GGA-PBE gives FeB-type TiSi (No. 62) (+1% axial strain in the [100] direction) a cell volume per atom of 15.0 Å3/atom.

r²SCAN predicts that Co4HfTiGe4 (Cmmm) has a density of states within about 0.2 eV of the Fermi energy of 0.571 states/eV per atom.

r²SCAN predicts that Si$_4$CSn$_3$ (No. 6) (+2% axial strain in the [010] direction) has a lattice constant a of 5.621 Å, a b lattice parameter of 3.947 Å, a c-axis lattice parameter of 7.990 Å, a density of 4.502 g/cc, an average distance from each atom to its closest neighbor of 2.243 Å and a min. Sn–1NN distance of 2.267 Å.

PBE+D3(BJ) predicts that GaTlSeTe (No. 156) ((0001) plane strained biaxially by -2.4%) has an ε$_{zz}$ (z normal to the (0001) plane) of 1.669 %.

GGA-PBE gives CuBiSCl2 (Cmcm) (-3% uniaxial strain along [010]) a computed min. direct gap of 0.528 eV. As measured, CuBiSCl2 (Cmcm) has an optical gap of 1.25 eV (at an unstated temperature, by diffuse reflectance, on a polycrystalline sample).

GGA-PBEsol gives Ni$_3$CdO$_4$ (No. 221) a net spin moment of 0.69 μB/atom.

GGA-PBE gives AlNiLa$_2$O$_6$ (No. 123) (remark: doubtful: it includes the strain energy of another functional's geometry) an E$_{form}$ of -2.77 eV/atom.

r²SCAN gives HfRuSe4 (P4/mmm) a computed energy band gap of 0.00 eV.